Computed values

According to G0W0 with spin-orbit coupling, Ag2GeTe2S (Cmc21) has a theoretical band gap of 0.65 eV.
According to DFT-r2SCAN, Mg2Pt (Fd-3m, cubic) has a density of 7.51 g/cm³, an energy above competing phases of 11 meV/atom, a cohesive energy of 3.76 eV/atom and a states at Fermi level of 0.38 per eV per atom.
According to DFT-HSE06, AgGaSeS (Cc, monoclinic) has a theoretical band gap of 1.85 eV. When AgGaSeS (alloy, I-42d) is measured, the band gap is 2.33 eV (nanostructure, UV-vis absorption edge extrapolation).
According to DFT-HSE06, ordered ZnTe0.25Se0.75 (R3m, rhombohedral) has a theoretical least direct gap of 1.51 eV and a theoretical band gap with spin-orbit coupling of 1.21 eV.